compound  space group  case  theory  mean atomic volume [Å³/atom]  experiment
Ti3W5  I-4m2  -  r²SCAN+SOC  16  -
TiHf₂O₆  P3̄1m, No. 162  -  WC  11  -
MgIn₃  Pm3̄m, No. 221  -  vdW-DF-cx  25  -
MgGa2SiN4  I-42m  -  r2SCAN  11  -
Mg₃Zn₃GeO₈  C2/m, No. 12  -  r2SCAN  10  -
Zn2SSe  P3m1  +0.75% uniaxial strain along [0001]  LDA  20  -
Zr₃C₂  R3̄c, No. 167  -  PBEsol  15  -
ZrS2  P63mc  +1.2% uniaxial strain along [0001]  PET-OMat-S+D3(BJ) (machine-learned potential)  22  -
MgHg2ZnTe4  P-4m2  -  r2SCAN  33  -
kesterite Ag₂ZnSnS₄  -  -  PET-OMAD-S (machine-learned potential)  22  -
ScTiP  P4/nmm, No. 129  -  r2SCAN  17  -
Ba₂HfTaO₆  P4/mmm, No. 123  -  PBEsol+U  14  -
Ca₂Rh₃Al  R3̄m, No. 166  -  PBEsol  17  -
h-BN  P63/mmc  -2.4% biaxial strain in the (0001) plane  GFN1-xTB (tight binding)  9  unstrained BN (P63/mmc): volume 9.04 Å³/atom (diffraction)
IrSCl  P3m1, No. 156  -  HSE06+D3  20  -
Pt₆CdAg₃  Pm, No. 6  biaxially strained by +2.25% in the (010) plane  HSE12s  16  -
ordered Cd₀.₅Zn₀.₅SiSb₀.₅P₁.₅  P1, No. 1  -  LDA  21  -
ScIn₃Se₆  R3, No. 146  -  PBEsol  25  -
MgCd₅S₆  Cm, No. 8  biaxially strained by -1.2% in the (010) plane  PBEsol  24  -
Na₂N₂Cl  C2/m, No. 12  -  r2SCAN  17  -
ordered CdS₀.₇₅Se₀.₂₅  I4/mmm, No. 139  uniaxial strain ∥ [100]: -1%  MACE-MPA-0 (machine-learned potential)  21  -
In₂BP₃  I4̄m2, No. 119  biaxially strained by -1.5% in the (001) plane  PBEsol  20  -
EuIr₂Ge₂  Fmmm, No. 69  -  HSE06  19  -
MnNi₂SnN  P4/mmm, No. 123  -  r2SCAN  12  -
BaSrZnCd3Al2Si2  P1  -  HSE06  23  -
SrPt₂Al  R3̄m, No. 166  -  r²SCAN+SOC  22  -
MgLaPt₂Al₂  P3̄m1, No. 164  -  LDA  19  -
BaPdHgGa  R3m, No. 160  -  PET-MAD-S 1.6 (machine-learned potential)  26  -
Sr₂TiAlO₆  Fm3̄m, No. 225  -  MACE-MPA-0 (machine-learned potential)  12  -
YMgPt₂Sb₂  P4̄m2, No. 115  -  r2SCAN  22  -
PdBi₂  Cmce, No. 64  -  PET-MAD-S 1.6 (machine-learned potential)  26  PdBi2 (I4/mmm): volume 24.46 Å³/atom (diffraction)
Sr₂ZnPBi  P2₁/m, No. 11  -  r2SCAN  31  -